Simulation summary

r²SCAN+rVV10 run on HfTiCo2W2 in No. 44 finished: cell volume per atom = 15.0 A^3/atom
DFT-LDA run on rutile lead dioxide finished: cell volume per atom = 14.1 A^3/atom [experimental value: volume = 13.87 Å³/atom (diffraction)]
PET-OMAD-S (machine-learned potential) run on ScYAuAg in No. 216 finished: cell volume per atom = 20.8 A^3/atom
r2SCAN meta-GGA run on Be4SeO7 in F-43m finished: cell volume per atom = 8.5 A^3/atom
r2SCAN meta-GGA run on Ta3Tl in P4/mmm, at 4.5 GPa finished: cell volume per atom = 18.5 A^3/atom
r2SCAN meta-GGA run on Ca4NPSe in No. 63 finished: cell volume per atom = 22.8 A^3/atom
HSE06 hybrid DFT run on thallium cobalt trichloride in No. 194 finished: cell volume per atom = 25.8 A^3/atom
r2SCAN meta-GGA run on ZrTiHf2O8 in No. 71 finished: cell volume per atom = 12.0 A^3/atom
r²SCAN+rVV10 run on K2GaYO4 in No. 10 finished: cell volume per atom = 13.9 A^3/atom
DFT (PBEsol) run on Ta4Cu in No. 69 finished: cell volume per atom = 16.5 A^3/atom
WC run on Mg3Zn3S4Se2 in No. 156 finished: cell volume per atom = 21.9 A^3/atom
rev-vdW-DF2 run on TaTi3C2N2 in No. 139 finished: cell volume per atom = 10.1 A^3/atom